First-principles data

With DFT-PBEsol, we obtain for Ca2AuN [R-3m] (remark: doubtful) a direction-averaged optical dielectric constant of 14.36 and a mean long-wavelength refractive index of 3.789.
With DFT-r2SCAN, we obtain for Pt2Ba [#227] (remark: doubtful: two programs disagree under PBEsol) an electrical resistivity at 300 K of 28.1 μΩ·cm.
Calculations on Ni5Pt [#187] with PET-OMat-S (machine-learned potential) yield a min. optical phonon freq. at Γ (imag. as negative) of 50.29 cm⁻¹.
With r²SCAN+rVV10, we obtain for MoZnInF6 [P312] a volume per atom of 16.7 Å³ per atom.
Calculations on SnZn2SiO6 [#146] (+2.4% biaxial strain parallel to (11-20)) with r²SCAN+rVV10 yield a calculated lowest direct bandgap of 2.529 eV.
Calculations on fergusonite lanthanum orthoniobate [#15] (+2% biaxial strain parallel to (010)) with DFT-PBEsol (remark: without LO-TO splitting) yield a highest Γ-point phonon frequency of 774 cm⁻¹. In the lab, LaNbO4 (C2/c) shows a highest zone-centre phonon of 803 cm⁻¹ (at room temperature, by Raman spectroscopy, on a polycrystal).
With PET-OMAD-S (machine-learned potential), we obtain for BaCaSe2 [R-3m] (remark: without LO-TO splitting) a highest Γ-point phonon frequency of 202 cm⁻¹.
With DFT-HSE06, we obtain for Zr2CoIr3In2 [C222] (+3% biaxial strain in the (010) plane) a volume per atom of 16.9 Å³ per atom.
With r²SCAN+rVV10, we obtain for NiIrMnV [#47] (remark: doubtful) a volume per atom of 12.6 Å³ per atom.
With DFT-PBEsol, we obtain for Zn3CdTe4 [#6] (remark: without LO-TO splitting) a highest Γ-point phonon frequency of 186 cm⁻¹.
With DFT-r2SCAN, we obtain for AlPd [#59] (lattice parameters set to NiAl values) (remark: without LO-TO splitting) a highest Γ-point phonon frequency of 444 cm⁻¹.
With DFT-r2SCAN, we obtain for CdAu2SiS4 [#31] (remark: doubtful) a direction-averaged hole mass mh (harmonic mean) of 0.697 mₑ.